SrCuBi (P63/mmc): theory against experiment

Lattice constant a. Calculations give 4.631 Å with r²SCAN. In the lab it is 4.62 Å (single crystal, single-crystal X-ray photographs).

Lattice constant c. Calculations give 8.947 Å with r²SCAN. Measurements give 8.84 Å (single crystal, single-crystal X-ray photographs).